Calculated properties

[PBEsol] Hf2Ti3Ir (R-3m): N(E) within ~0.2 eV of EF = 1.209 states/eV per atom, arithmetic mean of the Voigt and Reuss shear moduli = 58.58 GPa, E_VRH = 155.7 GPa, single-crystal elastic constant C11 = 220.1 GPa, single-crystal elastic constant C12 = 100.9 GPa, single-crystal elastic constant C13 = 116.3 GPa
[r²SCAN] WTiSiGe3 (Amm2): λ = 0.328, electronic mean free path ℓ at 300 K = 9.735 nm
[PBEsol] Cu3Co (Pmmm) (remark: without LO-TO splitting): maximum zone-center phonon frequency (no LO-TO splitting) = 274 cm⁻¹
[B3LYP+SOC] CsLiGeF6 (P312): computed electronic band gap = 8.6 eV
[LDA] AgGaS2 (Cc): ΔEf = -0.6 eV/atom; vs experimental value: AgGaS2 (I-42d): formation enthalpy -302.8 kJ/mol (298 K, EMF)
[r2SCAN+rVV10] Sc4Al3GaO12 (P-1): ΔEf = -3.5 eV/atom
[optB88-vdW] Ti5Cr (P-1): N(E) within ~0.2 eV of EF = 1.298 states/eV per atom
[HSE06] Mg4CdZnO6 (Pm): density ρ = 3.355 g/cm^3, mean distance to the closest neighbouring atom = 1.984 angstrom, lattice parameter a = 5.637 angstrom, b = 5.649 angstrom, c lattice constant = 5.766 angstrom, conventional unit cell angle β = 90.08 degrees
[r²SCAN] LiHg2AlSe4 (I-4), under biaxial strain of +2% in the (110) plane (remark: without LO-TO splitting): maximum zone-center phonon frequency (no LO-TO splitting) = 354 cm⁻¹
[MACE-MPA-0 (machine-learned potential)] TiPtSi (F-43m), under an applied pressure of 3 GPa: volume per atom = 17 Å³ per atom
[WC] CsCl-type FeSi: N(E) within ~0.2 eV of EF = 0.363 states/eV per atom, Fermi velocity averaged over the Fermi surface = 1.675 10⁵ m/s
[SG4] ScZrSi2As2 (P4mm) (remark: without LO-TO splitting): maximum zone-center phonon frequency (no LO-TO splitting) = 326 cm⁻¹
[PET-MAD-S 1.6 (machine-learned potential)] Ga3Al2P2Bi3 (R3m): volume per atom = 27 Å³ per atom
[CHGNet 0.3.0 (machine-learned potential)] MnCuN (P4/nmm), under an applied pressure of 12 GPa: frequency of the lowest Γ-point optical mode (negative values denote imaginary frequencies) = -67.73 cm⁻¹
[r²SCAN] K4Na3AgO4 (I-42m): ε(0) = 14
[r2SCAN+rVV10] MgV2Ga4 (I4/mmm): ΔEf = -0.2 eV/atom
[r²SCAN] LaCu2GeSi (I4mm): computed electronic band gap = 0.0 eV
[PET-OMAD-S (machine-learned potential)] Au2CuSn (R3m): arithmetic mean of the Voigt and Reuss shear moduli = 10.16 GPa, E_VRH = 29.49 GPa, single-crystal elastic constant C11 = 132.2 GPa, single-crystal elastic constant C12 = 102.3 GPa, single-crystal elastic constant C13 = 85.06 GPa, single-crystal elastic constant C33 = 107.5 GPa
[GFN1-xTB (tight binding)] r-BN (R3m), -0.75% biaxial strain in the (0001) plane: computed electronic band gap = 4.1 eV; vs experimental value: unstrained BN (3-layer polytype, R3m): optical gap 5.95 eV (8 K, micro-photoluminescence)
[r2SCAN+D3(BJ)-ATM] SrCdO2 (Pnma): volume per atom = 15 Å³ per atom
[PBEsol] ScIn2AlN4 (P2/m): effective mass of electrons = 0.17 m_0
[LDA] ZrTa3C4 (Cmmm): N(E) within ~0.2 eV of EF = 0.305 states/eV per atom
[LDA] Ba2CuAuO4 (P4/mmm), ε_biax = -3% in the (100) plane, all other strains zero: N(E) within ~0.2 eV of EF = 0.653 states/eV per atom, maximum local spin moment = 0.000 μ_B
[r²SCAN] CaCrMnP2 (I-4m2), under biaxial strain of -3% in the (100) plane (remark: doubtful; without LO-TO splitting): maximum zone-center phonon frequency (no LO-TO splitting) = 401 cm⁻¹